First-principles data

formula & symmetry & theory & result & experimental value \\
\hline
Na6Mg3CrSi2O12 & P1, no. 1 & r²SCAN+U & largest e_33 over all crystal orientations 0.87 C m⁻²; largest d_33 over all crystal orientations 13.9 pC/N; largest shear piezoelectric strain constant 20.7 pC/N; d_h 2.4 pC/N; largest transverse piezoelectric stress coefficient e31,f of a film clamped in plane 0.99 C m⁻² & - \\
CsF & P63/mmc & r2SCAN & volume per atom 26.7 Å³ per atom & CsF (Fm-3m): volume 27.11 Å³/atom (diffraction) \\
Ni3N & P6322 & Meep, on r²SCAN & wire grid polarizer contrast ratio at 193 nm 10.2 dB; wire-grid transmittance T at λ = 193 nm 22 % & - \\
c-boron monophosphide & - & G0W0@r²SCAN & calculated direct QP gap (G₀W₀+SOC) 4.52 eV; calculated G₀W₀+SOC gap difference E_g(direct) − E_g(fundamental) 2.38 eV & - \\